Simulation summary

MS-B86bl gives ZrNi₄Sn (space group #216) (lattice parameters set to ZrNi₄Zn values) a calculated energy gap of 0.00 eV.
PBEsol predicts that Zr2CSi (space group Pmc21) has a lowest Γ-point phonon frequency excluding acoustic modes (imaginary reported as negative) of 140.2 1/cm, an electron-phonon coupling parameter of 0.264 and an electronic mean free path ℓ at 300 K of 9.638 nm.
PBEsol predicts that TaTi₄CN₄ (space group #156) has a calculated energy gap of 0.00 eV.
r2SCAN gives Rb₂ZrCl₂Br₄ (space group #12) (remark: doubtful) an electron band mass of 2.19 m0.
HSE06 predicts that Y₂Tl₂SSe₃ (space group #156) has a calculated direct gap Eg,dir of 2.978 eV.
PBEsol gives Hf₂N (space group #164) a DOS within ~0.2 eV of EF of 0.811 states/eV per atom, a Fermi-surface average of vF of 3.067 10⁵ m/s, a direction-averaged Drude plasma frequency of 4.217 eV, a basal-plane Drude plasma energy ħω_p of 4.027 eV, a Drude plasma energy ħω_p along the c axis of 4.574 eV and a ⟨ρλ⟩ (orientational average) of 10.28 10⁻¹⁶ Ω m².
r2SCAN predicts that FeSbO₄ (space group #65) has a highest Γ-point phonon frequency of the simulation cell of 760.6 1/cm and a maximum local spin moment of 4.103 μ_B.
vdW-DF3-opt1 predicts that WReTeSe₃ (space group #31) has a volume of 21.5 Å3/atom.
PBEsol gives chalcopyrite ZnGeAs2 (space group I-42d) a lowest Γ-point phonon frequency excluding acoustic modes (imaginary reported as negative) of 66.43 1/cm.
HSE06 predicts that Ir₂ZnAl (space group #139) has a calculated energy gap of 0.00 eV.
r2SCAN+rVV10 predicts that Pt₂Si (space group #225) has a calculated energy gap of 0.00 eV.
PET-MAD-S 1.6 (machine-learned potential) predicts that Al₃GaN₃P (space group #8) has a formation enthalpy of -0.94 eV per atom.
r2SCAN gives Sc₂RuNi (space group #123) an elastic stiffness coefficient c13 of 76.38 GPa, an elastic stiffness coefficient c33 of 241.5 GPa, an elastic stiffness coefficient c44 of 51.72 GPa, a polycrystalline Poisson's ratio ν (Hill average) of 0.291, a longitudinal acoustic velocity (polycrystalline average) of 5.834 km/s and a transverse wave speed cT in a polycrystalline solid of 3.166 km/s.
PET-MAD-S 1.6 (machine-learned potential) predicts that Ta₃Nb₃Cd₃Ag (space group #38) has a bulk modulus K of 127 GPa.
r2SCAN+D4 gives Zn2GaPN4 (space group I-4) an electron band mass of 0.30 m0.
GLLB-SC gives BeO (space group #87) (+4.5% isotropic strain within the (001) plane) a calculated energy gap of 9.62 eV. In experiments on unstrained BeO (wurtzite, P63mc), the band gap is 10.6 eV.